According to GGA-PBEsol, LuScO3 (No. 11) has a bulk modulus of 149 GPa.
According to r2SCAN meta-GGA, TiZrBa2O6 (No. 225) (+0.5% uniaxial strain along [110]) has an energy relative to the unstrained cell of 0.287 meV/atom and a uniaxial stress, positive in tension of 1.339 GPa.
At the revPBE+D3(BJ) level, AgBiSeTe (R3m) (+2.4% biaxial strain in the (11-20) plane, other dimensions held) shows a theoretical band gap of 0.54 eV.
According to PBE+D3(BJ), ReMo2WS8 (No. 25) (+0.75% uniaxial strain along [001]) has a density of states within about 0.4 eV of the Fermi level of 0.235 states/eV per atom, an energy relative to the unstrained cell of 0.526 meV/atom and a uniaxial stress, positive in tension of 1.376 GPa.
At the DFT-LDA level, silver chromite (No. 12) (+0.75% biaxial strain in the (010) plane) shows a theoretical band gap of 0.63 eV. Measurements on unstrained AgCrO2 (R-3m) find a band gap of 1.68 eV.
At the MACE-MPA-0 (machine-learned potential) level, copper aluminum telluride (No. 156) (at 4 GPa) shows a volume of 26.2 Å³ per atom.
According to PBE+D3(BJ), tin(IV) sulfide (No. 227) (+2.25% biaxial strain in the (001) plane) has a hole mass (harmonic mean over directions) of 0.866 m_e, an energy relative to the unstrained cell of 4.972 meV/atom and a mean in-plane stress, positive in tension of 1.422 GPa.
According to rev-vdW-DF2, Ge2BiGaTe5 (No. 156) has a density of 6.732 g/cm³, a mean distance to the nearest neighbour of 2.943 Å, a lattice constant a of 4.230 Å, a lattice constant c of 16.90 Å and a mean distance from the Bi site to its 6 nearest neighbours of 3.162 Å.
According to GFN1-xTB (tight binding), TiZrSe4 (No. 119) (+3% uniaxial strain along [100]) has a volume of 23.7 Å³ per atom. In experiments on unstrained TiZrSe4 (P2/m), the volume is 23.13 Å³/atom (diffraction).
According to PBE+U, InPt2Eu2 (No. 15) has a net magnetic moment of 2.86 μB per atom.
At the HSE06@PBE level, Pb2BiTaO6 (Pmm2) shows a theoretical smallest direct gap of 2.602 eV.
At the r2SCAN meta-GGA level, InVO4 (Cmmm) shows a theoretical smallest direct gap of 0.928 eV.